Computed values

Task: estimate the r2SCAN result for the tetragonal CsZn2Bi2 (103) surface [I4/mmm, #139].
Answer: surface energy 0.3 J/m2

Task: estimate the r2SCAN result for the (001) surface of Na2BiInSe4 [P2/c].
Answer: surface energy 0.3 J/m2

Task: estimate the r2SCAN result for In8Sn2O15 [C2/c].
Answer: shear modulus 59 GPa and Young's modulus 159 GPa

Q: What does r2SCAN give for Ru2TiGe [Fm-3m]?
A: The volume is 14 Å³/atom.

Experimentally, LiNbO3 (R3c) has a volume of 10.62 Å³/atom (diffraction).
Q: What does HSE06 give for LiNbO3 [P31c]?
A: The volume is 11 Å³/atom.

Task: estimate the r2SCAN+rVV10 result for Rb11Ag3O5 [R3m].
Answer: width of the clear window above the lowest plasmon 1.03 eV, width of the hyperbolic range of photon energy 1.29 eV, chroma C* 17, lightness L* 31, redness a* 13 and yellowness b* -10

Q: What does Boltzmann transport in two models of scattering (r2SCAN's bands fitted to HSE06's, with spin-orbit coupling) give for tetragonal WSi2 [I4/mmm]?
A: The two-signed Seebeck coefficient at 600 K is 9 μV/K.

Task: estimate the r2SCAN+rVV10 result for orthorhombic In2AlAsSe3 [P222_1, #17].
Answer: shear modulus 20 GPa and Young's modulus 52 GPa